Simulation summary

We ran vdW-DF3-opt2 on orthorhombic barium strontium nickel hydride BaSr₃Ni₂H₈ (No. 38) (remark: doubtful) and found that its directional harmonic mean hole mass ⟨1/m_h*⟩⁻¹ is 0.686 m_e.

We ran SCAN+rVV10 on Mg2HgZnS4 (I-42m) and found that its directional harmonic mean hole mass ⟨1/m_h*⟩⁻¹ is 0.484 m_e.

We ran r2SCAN on rhombohedral Zn₅SSe₃Te (No. 160) and found that its directional harmonic mean hole mass ⟨1/m_h*⟩⁻¹ is 0.320 m_e.

When rhombohedral lanthanum nickel titanium oxide La₂NiTiO₆ (No. 148) is calculated with r²SCAN+rVV10 (remark: not the ground state), the directional harmonic mean hole mass ⟨1/m_h*⟩⁻¹ is 0.903 m_e and the highest spin moment of any atom is 1.663 Bohr magnetons. In experiments on La2NiTiO6 (P21/c), the ordered moment is 2.05 μB (for Ni, 1.5 K, neutron powder diffraction).